We ran HSE06 on ScInGaAl (space group Pmmm) and found that its calculated E_g is 0.0 eV.
We ran r²SCAN on RbCdCl3 (space group P6_3/mmc) (+1.5% equibiaxial strain in (10-10), other strain components zero) (remark: without LO-TO splitting) and found that its highest Γ-point phonon frequency is 255 cm-1.
Measurements on AgAlTe2 (I-42d) find a volume of 29.31 Å³/atom (diffraction). When AgAlTe2 (space group R-3m) is calculated with r²SCAN, the mean atomic volume is 30 Å3/atom.
We ran PBEsol on BeAlB (space group F-43m) and found that its near-Fermi-level density of states (DOS, window half-width ≈ 0.2 eV) is 0.038 states/eV per atom.
When RuNO2F6 (space group Cmmm) (at 3 GPa) is calculated with HSE06+D3(BJ), the mean atomic volume is 12 Å3/atom.
When C15 NbCr2 ((001)-plane biaxial strain: +1.5%) is calculated with r²SCAN, the near-Fermi-level density of states (DOS, window half-width ≈ 0.2 eV) is 0.968 states/eV per atom, the E(ε) − E(0) is 3.919 meV atom⁻¹ and the average in-plane stress (tensile positive) is 2.959 GPa.
When ZrTiVN3 (space group Imm2) is calculated with AM05 (remark: doubtful: it includes the strain energy of another functional's geometry), the enthalpy of formation is -1.8 eV atom⁻¹.
When Cd4S2SeTe (space group P3m1) is calculated with PBEsol, the G_VRH is 14.98 GPa, the isotropic Young's modulus in the Voigt–Reuss–Hill (VRH) scheme is 40.99 GPa, the single-crystal elastic constant C11 is 72.84 GPa, the single-crystal elastic constant C12 is 44.39 GPa, the single-crystal elastic constant C13 is 37.01 GPa and the single-crystal elastic constant C33 is 83.96 GPa.
When NiRhF6 (space group R-3) ((0001)-plane biaxial strain: +1.2%) is calculated with PBEsol, the magnetic moment per atom is 0.4 μB/atom.
When Au2Al (space group P-62m) is calculated with r²SCAN, the mean atomic volume is 17 Å3/atom.
When Mg3Si2 (space group P4/mbm) is calculated with PET-OMat-S (machine-learned potential), the lowest q = 0 optical phonon frequency ν_opt (minus sign if imaginary) is 136.1 cm-1.
When SrCu2In2 (space group I4/mmm) is calculated with HSEsol, the near-Fermi-level density of states (DOS, window half-width ≈ 0.2 eV) is 0.404 states/eV per atom.
Measurements on MgO (rocksalt, Fm-3m) find a highest zone-centre phonon of 396 cm⁻¹ (single crystal, 300 K, infrared spectroscopic ellipsometry). We ran PBEsol on MgO (space group P3m1) (remark: without LO-TO splitting) and found that its highest Γ-point phonon frequency is 655 cm-1.
We ran r²SCAN on ZrTaZn (space group Imma) and found that its near-Fermi-level density of states (DOS, window half-width ≈ 0.2 eV) is 0.877 states/eV per atom, its direction-averaged Drude plasma frequency is 3.171 eV and its direction-averaged ρλ is 16.49 10⁻¹⁶ Ω m².
When InGaAlP3 (space group Cm) is calculated with AFQMC, the cohesive energy of the solid is 3.821 eV atom⁻¹.
We ran PBEsol on Sc3CoAl3SiGe (space group P-6) and found that its v_L (polycrystal) is 7.332 km/s, its polycrystalline shear wave velocity is 4.526 km/s and its elastic-constant Debye temperature T_D is 586.2 K.
We ran HSE06 on Sc2Ge (space group P63/mmc) and found that its near-Fermi-level density of states (DOS, window half-width ≈ 0.2 eV) is 0.980 states/eV per atom.
We ran PBEsol on Cs4Br2IClF4 (space group Amm2) and found that its mean atomic volume is 30 Å3/atom.
When HgZnSTe (space group I212121) (+1.5% uniaxial strain along [001], other dimensions held) is calculated with HSE06, the calculated direct band gap is 1.117 eV.
We ran HISS on Pd3Cd (space group Pm-3m) and found that its near-Fermi-level density of states (DOS, window half-width ≈ 0.2 eV) is 0.598 states/eV per atom.
We ran r²SCAN on Zr3Mo (space group Immm) and found that its mass density is 7.279 g/cm³, its average nearest-neighbour interatomic distance is 2.821 Å, its cell length a is 3.421 Å, its b-axis lattice constant is 4.955 Å, its lattice constant c is 9.948 Å and its average of the 14 shortest interatomic distances from the Zr site is 3.235 Å.
When SiSn (space group Cm) (at 3 GPa) is calculated with LDA (remark: without LO-TO splitting), the highest Γ-point phonon frequency is 486 cm-1.
We ran HSE06 on Pb2MgCrO6 (space group I4/m) (remark: doubtful) and found that its calculated direct band gap is 1.300 eV.
When KGeO3 (space group P4mm) is calculated with r2SCAN-L, the near-Fermi-level density of states (DOS, window half-width ≈ 0.2 eV) is 1.103 states/eV per atom.